Simulation summary

1. AlY₃Se₆ in #36: r2SCAN+rVV10 calculated least direct gap 2.15 eV
2. Be₂SeS in #115: DFT-HSE06 calculated least direct gap 3.62 eV
3. Mg₃Te₂Se in #166: DFT-HSE06 calculated least direct gap 2.36 eV
4. Sr2Bi4Ti5O18 in Aea2: DFT-HSE06 calculated least direct gap 3.85 eV, calculated band gap with spin-orbit coupling 3.78 eV, density 6.96 g/cm³, energy above competing phases 5 meV/atom
5. BiPbO₂I in #107: HSE06+D3 calculated least direct gap 3.05 eV, calculated band gap with spin-orbit coupling 2.10 eV, density 9.00 g/cm³, energy above competing phases 15 meV/atom; vs observed: BiPbO2I (alloy, I4/mmm): band gap = 2.34 eV (optical absorption)
6. pyrochlore Pt₂Dy₂O₇: PBE0 (remark: 4f levels left out) calculated least direct gap 4.44 eV
7. CrOF3 in P41: r2SCAN+U calculated least direct gap 2.13 eV
8. Nb₂Sr₃O₈ in #166: DFT-HSE06 calculated least direct gap 5.89 eV, density 4.67 g/cm³, energy above competing phases 50 meV/atom